Task: estimate the r2SCAN+rVV10 result for Cu<sub>3</sub>ZnTi<sub>24</sub>Se<sub>48</sub>I in Pm.
Answer: V/N 23.7 Å³/atom

Q: What does r2SCAN give for LuMnP in Pnma?
A: The ρ is 8.73 g/cm^3, the ΔE vs. competing phases is 152 meV atom⁻¹, the cohesive energy per atom is 4.69 eV per atom and the density of states at the Fermi energy is 0.21 per eV per atom.

Task: estimate the r2SCAN+rVV10 result for Rb<sub>4</sub>P<sub>2</sub>S<sub>6</sub> in P2<sub>1</sub>/c.
Answer: bulk modulus 17 GPa

Task: estimate the r2SCAN result for TlBa<sub>4</sub>In<sub>3</sub>O<sub>10</sub> in Pma2.
Answer: G 41 GPa and elastic modulus 108 GPa

Q: What does LDA give for Ni5Be4Si2 in Immm?
A: The net magnetic moment μ is 0.00 μB per atom.

Q: What does r2SCAN give for Lu3Hf2N5 in I4/mmm?
A: The bulk modulus is 225 GPa.

Q: What does r2SCAN give for LaTiN<sub>2</sub> in P4/nmm?
A: The heat of formation is -1.68 eV per atom.

Q: What does rev-vdW-DF2 give for In<sub>2</sub>Ti<sub>3</sub>O<sub>7</sub> in P2<sub>1</sub>/m?
A: The net magnetic moment μ is 0.00 μB per atom.

Q: What does the study of adsorption in HSE06+D4 (starting from r2SCAN's structures) give for the (010) facet of ordered Mg<sub>0.2</sub>Zn<sub>0.8</sub>O in Pna2<sub>1</sub> (slab: large)?
A: The HSE06-D4 adsorption energy of OH is 1.94 eV.

Task: estimate the r2SCAN result for NaNbN<sub>2</sub> in I-42d.
Answer: heat of formation -0.97 eV per atom

Task: estimate the r2SCAN result for covellite CuS in P6<sub>3</sub>/mmc.
Answer: heat of formation -0.29 eV per atom
As measured, it has a formation enthalpy of -53.1 kJ/mol (covellite, 298.15 K).

Task: estimate the r2SCAN result for the (311) facet of OsGa<sub>2</sub> in Fddd.
Answer: surface energy 1.76 J m-2

Q: What does r2SCAN+U give for CuFeO(PO<sub>4</sub>) in Pnma?
A: The heat of formation is -1.87 eV per atom.

Task: estimate the r2SCAN result for ordered Hf<sub>0.8</sub>Zr<sub>0.2</sub>C in I4/m.
Answer: ρ 11.40 g/cm^3, ΔE vs. competing phases 3 meV atom⁻¹, cohesive energy per atom 7.99 eV per atom and density of states at the Fermi energy 0.12 per eV per atom

Task: estimate the r2SCAN+rVV10 result for CsAsSeS<sub>5</sub> in P2<sub>1</sub>/m.
Answer: calculated bandgap energy 1.39 eV

Task: estimate the r2SCAN+rVV10 result for Ba2La2Bi3 in R-3m.
Answer: bulk modulus 21 GPa

Q: What does r2SCAN+rVV10 give for Tm<sub>2</sub>ZrS<sub>5</sub> in Pnma (remark: 4f moments left out)?
A: The net magnetic moment μ is 0.00 μB per atom.

Q: What does r2SCAN give for the (0001) surface of Pt3AsTe5 in P31m?
A: The r2SCAN E<sub>ads</sub>(H<sub>2</sub>S, molecular) is -0.10 eV.

Task: estimate the BEEF-vdW result for Nb<sub>3</sub>Ir<sub>5</sub> in I4/mmm.
Answer: ρ 16.45 g/cm^3, ΔE vs. competing phases 20 meV atom⁻¹ and density of states at the Fermi energy 0.50 per eV per atom

Q: What does r2SCAN+rVV10 give for HfNbS4 in P2/m?
A: The E<sub>exf</sub> is 21.7 meV/Å² and the non-dispersion part of the exfoliation energy is 4.9 meV/Å².

Task: estimate the r2SCAN result for CuRu<sub>2</sub>O<sub>6</sub> in P321.
Answer: bulk modulus 234 GPa

Task: estimate the r2SCAN result for Pt in Fm-3m.
Answer: G 50 GPa and elastic modulus 142 GPa
Measurements on Pt (Fm-3m) find a shear modulus of 64 GPa (approximate, sample dependent) and a Young's modulus of 173 GPa (fcc, 293 K).

Task: estimate the r2SCAN+rVV10 result for the (001) facet of MgSnO<sub>2</sub>(OH)<sub>2</sub> in Pm.
Answer: surface energy 0.77 J m-2

Task: estimate the r2SCAN+rVV10 result for CdIn<sub>2</sub>SnP<sub>4</sub> in I-4.
Answer: V/N 25.3 Å³/atom

Task: estimate the r2SCAN result for Ta<sub>5</sub>CuAu<sub>3</sub> in I4mm.
Answer: ρ 16.91 g/cm^3, ΔE vs. competing phases 54 meV atom⁻¹, cohesive energy per atom 6.08 eV per atom and density of states at the Fermi energy 0.72 per eV per atom

Task: estimate the r2SCAN result for Ti2TaB6 in R-3m.
Answer: heat of formation -1.01 eV per atom

Q: What does r2SCAN give for wurtzite-stannite Cu<sub>2</sub>CdSiS<sub>4</sub>?
A: The V/N is 19.1 Å³/atom.
As measured, Cu2CdSiS4 (Pmn21) has a volume of 19.24 Å³/atom (diffraction).

Task: estimate the r2SCAN result for YCoAl in Imma.
Answer: ρ 5.48 g/cm^3, ΔE vs. competing phases 55 meV atom⁻¹, cohesive energy per atom 4.48 eV per atom and density of states at the Fermi energy 0.60 per eV per atom

Task: estimate the r2SCAN result for the (001) facet of YNi<sub>3</sub>P<sub>3</sub> in I4/mmm (no spin).
Answer: work function Φ 5.24 eV

Task: estimate the r2SCAN, against HSE06's band edges result for nickel in an interstitial position in tetragonal beta-Bi<sub>2</sub>O<sub>3</sub>.
Answer: ionisation energy of the defect's deepest level with respect to the closer band edge 0.96 eV

Q: What does r2SCAN give for the (110) facet of Pr<sub>2</sub>O<sub>3</sub> in Ia-3?
A: The surface energy is 1.10 J m-2.

Task: estimate the r2SCAN result for Nb<sub>13</sub>O<sub>33</sub> in C2.
Answer: heat of formation -2.83 eV per atom